crystal	symmetry	system	functional	result	measured
monoclinic AlFeLa2O6	C2/m, #12	-	mBJ	maximum local spin moment 4.124 μ_B	-
C10H8Cl2F2N2Pt	P-1	at 0.5 GPa	r²SCAN+rVV10	average volume per atom 11.0 Å^3/atom	C10H8Cl2F2N2Pt (P-1) at ambient pressure: volume = 11.95 Å³/atom (150 K, diffraction)
MgHgS2	P21/m	-	HSEsol	m_e* 0.23 m_e	-
hexagonal Pd2NiLa3Mg3	P-62m, #189	+1% isotropic strain within the (10-10) plane	MACE-MPA-0 (machine-learned potential)	average volume per atom 24.3 Å^3/atom	-
rhombohedral Sn4Cu2Ni	R-3m, #166	-	PBEsol	average volume per atom 19.1 Å^3/atom	-
tetragonal Ni5Pt2Co	I4/mmm, #139	uniaxially strained by +1.5% along [001], zero transverse strain	OFR2	magnetic moment 0.71 μB per atom	-
ReSTe	F-43m	+2% biaxial strain in the (111) plane	r2SCAN	total energy per atom referenced to zero strain 8.590 meV atom⁻¹; mean in-plane stress σ_∥ (positive = tensile) 2.967 GPa	-
monoclinic SbIn3Se6	P2_1/m, #11	at the lattice parameters of SbIn3S6	HSEsol	calculated E_g (direct) 1.670 eV	-
trigonal Hg5SrP4	P-3m1, #164	-	HSE06	calculated band gap 0.00 eV	-
rhombohedral Bi2Eu3	R-3c, #167	-	HSE06	magnetic moment 4.20 μB per atom	-
monoclinic MnGeSe4	C2/m, #12	FM state	HSE06	magnetic moment 0.47 μB per atom	-
rhombohedral MoZnO3	R3c, #161	-	r2SCAN	average volume per atom 10.8 Å^3/atom	-